Simulation summary

orthorhombic CO2 in Cmce, #64 (pressure: 1 GPa) was studied in DFT-LDA, where its cell volume per atom equals 11.0 Å³/atom. In experiments on CO2 (Pa-3) at ambient pressure, the volume is 14.82 Å³/atom (150 K, diffraction).